Simulation summary

rock-salt thallium(I) iodide
functional: PBE+SOC
bulk modulus: 14 GPa
lab value: TlI (Cmcm): bulk modulus 17.1 GPa

rock-salt zirconium nitride [Fm-3m, #225]
functional: TPSS
bulk modulus: 258 GPa
lab value: bulk modulus 216 GPa (single crystal, from measured single-crystal elastic constants)

PtTiSSe3 [P3m1, #156]
functional: PBE+D3(BJ)
bulk modulus: 50 GPa

ordered CdS0.75Te0.25 [P3m1, #156]
functional: MACE-MPA-0 (machine-learned potential)
bulk modulus: 44 GPa

potassium yttrium platinum arsenide KYPt2As2 [Pmm2, #25]
functional: PET-MAD-S 1.6 (machine-learned potential)
bulk modulus: 71 GPa

FeIr3Ni3Ge [P4mm]
functional: MACE-MPA-0 (machine-learned potential)
remark: not the ground state
bulk modulus: 229 GPa

CuTlF4 [R-3m]
functional: SevenNet-l3i5 (machine-learned potential)
bulk modulus: 65 GPa

sodium magnesium gallium germanide NaMgGa2Ge2 [P3m1, #156]
functional: PET-OMat-S (machine-learned potential)
bulk modulus: 45 GPa

nickel monoaluminide [R-3m, #166]
functional: DFT-PBEsol
bulk modulus: 156 GPa
lab value: NiAl (Pm-3m): bulk modulus 158 GPa

intermetallic HfCu [Pm-3m, #221]
functional: DFT-PBEsol
bulk modulus: 142 GPa

pyrite-type titanium dioxide
functional: DFT-PBEsol
bulk modulus: 262 GPa
lab value: TiO2 (rutile, P42/mnm): bulk modulus 217.1 GPa (adiabatic)

PbSi7C8 [P3m1, #156]
functional: PET-OMat-S (machine-learned potential)
bulk modulus: 182 GPa

InSnO3Br [Pmmm]
functional: MACE-MPA-0 (machine-learned potential)
bulk modulus: 97 GPa

SrCuSb [F-43m]
functional: PBE+D3
remark: doubtful
bulk modulus: 56 GPa

platinum palladium silicide PtPdSi [F-43m, #216]
functional: PET-OMat-S (machine-learned potential)
bulk modulus: 172 GPa

YB6 [Pm-3m]
functional: optB88-vdW
bulk modulus: 172 GPa
lab value: bulk modulus 165.9 GPa (cubic CaB6-type, 300 K, synchrotron X-ray diffraction in diamond anvil cell)